Calculated properties

When Sc2S2Te in Immm is calculated with TPSSh, the calculated minimum vertical band gap is 1.986 eV. When monoclinic VSn2Se6 in No. 12 is calculated with rev-vdW-DF2, the calculated energy gap is 0.0 eV. Experiment gives Sr2FeMoO6 (I4/mmm) a volume of 12.28 Å³/atom (diffraction). When cubic SFMO (Sr2FeMoO6) in No. 225 is calculated with GGA-PBEsol, the V/N is 12 Å^3/atom. When IrPtGe2Si2 in R-3m (+1.2% biaxial strain in the (0001) plane) is calculated with r²SCAN (remark: doubtful), the strain energy per atom is 2.413 meV/atom. We ran PBEsol+DMFT on Ta2V2Si4As3P in I4mm and found that its calculated energy gap is 0.0 eV. When tetragonal Fe2ZrSn2 in No. 139 is calculated with LDA (VWN), the DOS within ~0.2 eV of EF is 0.988 states/eV per atom, the electron spin polarization in an energy window around EF is -52.19 % and the maximum atom-resolved spin moment is 2.334 μB. When η-AuSn4 in No. 68 ((001) plane strained biaxially by +1%) is calculated with PET-MAD-S 1.6 (machine-learned potential), the strain energy per atom is 1.199 meV/atom and the avg. in-plane stress (+ = tension) is 0.742 GPa. When tetragonal K2AlH5 in No. 123 is calculated with GGA-PBEsol, the V/N is 15 Å^3/atom. When Y4AlS3 in I4/mmm is calculated with vdW-DF3-opt1, the calculated energy gap is 0.0 eV. When hexagonal chromium titanium aluminum carbide (TiCr2AlC2) in No. 194 (+1.12% shear deformation between [11-20] and [0001]) is calculated with HSE, the DOS within ~0.4 eV of EF is 0.260 states/eV per atom, the electron spin polarization in an energy window around EF is 17.89 % and the maximum atom-resolved spin moment is 2.139 μB. When orthorhombic PbPtO3 in No. 63 (at the lattice parameters of BaPtO3) is calculated with GGA-PBEsol, the B0 is 87 GPa. When tetragonal Al2GeTe in No. 122 (at a pressure of 4 GPa) is calculated with r²SCAN, the calculated energy gap is 1.2 eV. When monoclinic Mg2Ge2As3P in No. 5 is calculated with MACE-MPA-0 (machine-learned potential), the B0 is 59 GPa. When Au2In2Sb in P-3m1 (-2% biaxial strain in the (0001) plane) is calculated with DFT-LDA (remark: doubtful), the DOS within ~0.2 eV of EF is 0.373 states/eV per atom. When monoclinic Ca2Cd3Cu2 in No. 12 (+1.6% (001) biaxial strain, out-of-plane dimension fixed) is calculated with BLYP, the DOS within ~0.2 eV of EF is 0.470 states/eV per atom. When monoclinic SeTe in No. 12 ((001) plane strained biaxially by +2%) is calculated with rev-vdW-DF2, the DOS within ~0.2 eV of EF is 0.368 states/eV per atom, the mean magnitude of the group velocity on the Fermi surface is 7.347 10⁵ m/s, the strain energy per atom is 3.559 meV/atom and the avg. in-plane stress (+ = tension) is 0.927 GPa. When Mg5Co6Al in Immm is calculated with GGA-PBEsol, the B0 is 98 GPa. We ran PBEsol+SOC on trigonal MgMnBr6 in No. 149 and found that its maximum atom-resolved spin moment is 2.873 μB and its highest atom-resolved orbital moment mL in absolute value is 0.047 μB. When PtTeSe in Pmn21 is calculated with GGA-PBEsol, the ΔEf is -0.2 eV atom⁻¹. When rhombohedral LaNiO3 in No. 167 ((0001) plane strained biaxially by +3%) is calculated with r2SCAN+SOC, the DOS within ~0.2 eV of EF is 0.337 states/eV per atom, the strain energy per atom is 19.38 meV/atom and the avg. in-plane stress (+ = tension) is 9.041 GPa. We ran HISS on Fe6PtPdNi2 in P4mm (-1.5% biaxial strain in the (001) plane) and found that its calculated energy gap is 0.0 eV. We ran HSE on AgZn5 in P-62m and found that its DOS within ~0.2 eV of EF is 0.136 states/eV per atom. We ran PBEsol+U on triclinic copper metavanadate (CuV2O6) in No. 2 (under uniaxial strain of +2% in the [001] direction) and found that its net magnetic moment μ is 0.1 Bohr magnetons per atom. When hexagonal manganese sulfide (MnS) in No. 194 is calculated with GGA-PBEsol (remark: not the ground state), the DOS within ~0.2 eV of EF is 0.608 states/eV per atom, the mean magnitude of the group velocity on the Fermi surface is 3.403 10⁵ m/s, the electron spin polarization in an energy window around EF is -17.13 %, the Hill-averaged shear modulus GH is 88.90 GPa, the Hill-averaged Young's modulus is 223.1 GPa and the C11 is 239.3 GPa.